Computed values

Ti4C in I41/amd by PET-OMAD-S (machine-learned potential) -> bulk modulus 145 GPa
InAlPAs in P3m1, -4.5% uniaxial strain along [1-100], other dimensions held by DSH -> calculated smallest direct gap 2.152 eV
dimolybdenum carbide (Mo2C) in R-3m by RPA@r2SCAN -> formation energy -0.1 eV per atom [experiment: Mo2C (β, hexagonal, P63/mmc): formation enthalpy -46 kJ/mol (298 K)]
HfBaAs2O8 in C2/m by DFT (r2SCAN) -> lowest optical phonon at the zone centre (negative if imaginary) 27.09 cm⁻¹, mean electronic relative permittivity 3.041, long-wavelength refractive index (mean over directions) 1.744
Mg2As2O7 in C2/m, at 15 GPa by PET-OMat-S (machine-learned potential) (remark: without LO-TO splitting) -> highest zone-center phonon frequency 1047 cm⁻¹ [experiment: Mg2As2O7 (C2/m) at ambient pressure: highest zone-centre phonon 1006 cm⁻¹ (powder, highest infrared absorption maximum)]
ordered Mg0.8Hg0.2Te in R3m by PBEsol0+SOC -> volume 33 Å³ per atom
LaBiSc2O6 in R3, on the lattice of LaBiAl2O6 by CAM-B3LYP+SOC (remark: without LO-TO splitting) -> highest zone-center phonon frequency 911 cm⁻¹
MgRb2I3Cl in Immm by r2SCAN+D3(BJ)-ATM -> mean electronic relative permittivity 3.070, long-wavelength refractive index (mean over directions) 1.752
MoMgS4 in P2/c by hybrid DFT (HSE06) -> calculated band gap 0.0 eV
Ti2Nb3TaC3 in P3m1 by hybrid DFT (HSE06) (remark: doubtful: it includes the strain energy of another functional's geometry) -> formation energy -0.7 eV per atom
RhLiAg2H6 in Fm-3m by DFT (r2SCAN) -> mean electron effective mass 0.83 electron masses
CuLa3Ge3 in Imm2 by MACE-MPA-0 (machine-learned potential) -> lowest optical phonon at the zone centre (negative if imaginary) 45.30 cm⁻¹
B11 TiAg in P4/nmm by PET-MAD-S 1.6 (machine-learned potential) -> volume 17 Å³ per atom [experiment: TiAg (P4/mmm): volume 17.17 Å³/atom (diffraction)]
Na2AsPS4 in P1, +1% uniaxial strain along [001] by hybrid DFT (HSE06) -> calculated smallest direct gap 2.400 eV
rhombohedral double perovskite BiBa2SbO6, +2% biaxial strain in the (0001) plane, other dimensions held by DFT (PBEsol) -> lowest optical phonon at the zone centre (negative if imaginary) 50.68 cm⁻¹, mean electronic relative permittivity 5.615, long-wavelength refractive index (mean over directions) 2.369, birefringence (extraordinary less ordinary index) -0.076
Cd2Sc in P6/mmm by DFT (LDA) -> volume 20 Å³ per atom